Zr-Pt-Ga compound ZrPtGa (No. 194) | HSE06 | calculated band gap 0.0 eV
barium copper aluminum silicide (BaCuAlSi₂) (No. 119) | r²SCAN | average volume per atom 20 A^3/atom
TiSi₂C₃ (No. 186), +2% [0001] uniaxial strain | ωB97X | calculated band gap 6.1 eV
Zn4SSe2Te (Amm2) | r²SCAN | CBM effective mass 0.15 m_e
chalcopyrite NaPN2 (I-42d) | PBEsol | CBM effective mass 0.88 m_e
SrAl2C2 (P-3m1), +1% biaxial strain in the (0001) plane | PBEsol | strain energy 2.420 meV per atom | mean biaxial stress (tension positive) 2.885 GPa
CsNaCd2Sb2 (P-3m1) | r²SCAN | average volume per atom 33 A^3/atom
cesium sodium mercury antimonide (Cs₂Na₂HgSb₂) (No. 166) | HSE06 | frequency of the lowest Γ-point optical mode (negative values denote imaginary frequencies) 19.78 cm-1
CaTeF₆ (No. 12) | r²SCAN (remark: doubtful) | CBM effective mass 1.20 m_e
K4Sr4AsPBi2 (I4mm) | r2SCAN+SOC (remark: doubtful) | hole conductivity effective mass (directional harmonic mean) 1.069 m_e
aluminum niobium oxide (AlNbO₄) (No. 18) | PBEsol | E_f -2.8 eV atom⁻¹
rhombohedral Al₄C₃ | LDA | average volume per atom 11 A^3/atom; vs lab value: volume = 11.42 Å³/atom (diffraction)
AgAuBr2Cl2 (P-1) | rVV10 | K_0 23 GPa
InAl3N2As2 (P3m1) | PBEsol (remark: without LO-TO splitting) | maximum zone-center phonon frequency (no LO-TO splitting) 672 cm-1
Y2ScInN4 (I4/mmm) | PET-OMAD-S (machine-learned potential) | modulus of rigidity (Hill average) 108.2 GPa | Young's modulus E in the Hill approximation 265.5 GPa | second-order elastic constant C11 305.8 GPa | second-order elastic constant C12 88.21 GPa | second-order elastic constant C13 95.45 GPa | second-order elastic constant C33 291.9 GPa
Sn₂PtS₃Se₃ (No. 8), under an applied pressure of 3 GPa | vdW-DF2 | calculated band gap 0.3 eV
rutile SnO₂ (No. 136), (100)-plane biaxial strain: +2% | HSE06 | frequency of the lowest Γ-point optical mode (negative values denote imaginary frequencies) 142.5 cm-1
Ba₂O₈IBr₃ (No. 5) | SevenNet-l3i5 (machine-learned potential) (remark: doubtful: the cell and its end members may not have kept one structure) | ΔH_mix relative to BaO₄Br₂ (Ccce) and BaO₄I₂ (Ccce) -6.488 meV per atom
rubidium barium thorium selenide (Rb₂BaThSe₄) (No. 10) | optB86b-vdW | average volume per atom 35 A^3/atom
francium hafnium fluoride (Fr₂HfF₆) (No. 164) | PBEsol | modulus of rigidity (Hill average) 9.68 GPa | Young's modulus E in the Hill approximation 25.28 GPa | second-order elastic constant C11 39.46 GPa | second-order elastic constant C12 18.44 GPa | second-order elastic constant C13 14.61 GPa
barium strontium tin nitride (BaSrSn₂N₄) (No. 82) | HSE06 (remark: doubtful: it includes the strain energy of another functional's geometry) | ΔH_mix relative to BaSnN₂ (I4̄2d) and SrSnN₂ (I4̄2d) 10.83 meV per atom
Cd2SnSe3S (Cm) | TASK | CBM effective mass 0.30 m_e
strontium zinc oxide (SrZn₂O₃) (No. 71) | PBEsol | K_0 130 GPa
lithium zinc gallium selenide (LiZn₂GaSe₄) (No. 121) | HISS | CBM effective mass 0.18 m_e